DFT results

Al3Zr3C5 (P6_3/mmc), +2% (0001) biaxial strain
functional: PET-MAD-S 1.6 (machine-learned potential)
energy relative to the unstrained structure: 13.61 meV per atom
mean in-plane normal stress in the tension-positive convention: 8.671 GPa

Ni4Pd4CoFe3 (Pmm2)
functional: PBEsol
atomic volume: 12.2 A^3/atom

Mo2ScCsO8 (P-3m1), -1% [1-100] uniaxial strain
functional: r2SCAN
electron effective mass m*: 1.16 m₀

Ga2Cr3Nb3 (Pmm2)
functional: optB88-vdW
density of states N(E) averaged over approximately EF ± 0.2 eV: 0.928 states/eV per atom
DOS spin polarization near EF: -4.55 %
largest on-site spin moment: 0.327 μ_B

Sn2ZrBaO7 (Imma)
functional: SevenNet-l3i5+D3(BJ) (machine-learned potential)
ΔEf: -2.35 eV atom⁻¹

ordered In0.8Al0.2P0.2As0.8 (I4mm)
functional: PET-OMAD-S (machine-learned potential)
remark: without LO-TO splitting
highest-frequency Γ mode without LO–TO splitting: 310 1/cm

wurtzite ZnS (P63mc)
functional: PBEsol
compression modulus: 78 GPa
measured: bulk modulus 76 GPa (single crystal)

WMgSr2O6 (I4/m), under 5 GPa pressure
functional: PBE
lowest optical phonon frequency at Γ (imaginary shown as negative): 23.51 1/cm
mean high-frequency relative permittivity: 4.371
zero-frequency electronic refractive index (directional average): 2.091
optical anisotropy Δn (ne − no): 0.015

ordered Sn0.5625Si0.4375 (Cm), +2.4% (001) biaxial strain
functional: PBEsol
atomic volume: 28.4 A^3/atom

Hf2GeSiO8 (Pm)
functional: SCAN
electron effective mass m*: 0.50 m₀

cubic K2SnBr6 (Fm-3m), -0.8% biaxial strain in the (001) plane
functional: PBE0@PBE
theoretical band-gap energy: 2.93 eV

CdZnHf4O10 (Amm2)
functional: PBEsol
atomic volume: 13.7 A^3/atom